Simulation summary

[MACE-MPA-0 (machine-learned potential)] h-ScN, input structure: wurtzite (B4): incompressibility = 168 GPa [experiment: ScN (Fm-3m): bulk modulus = 221 GPa (powder, synchrotron XRD in a diamond anvil cell to 53.9 GPa)]
[SevenNet-l3i5 (machine-learned potential)] FeSi-type RuSi in P2₁3, No. 198: incompressibility = 125 GPa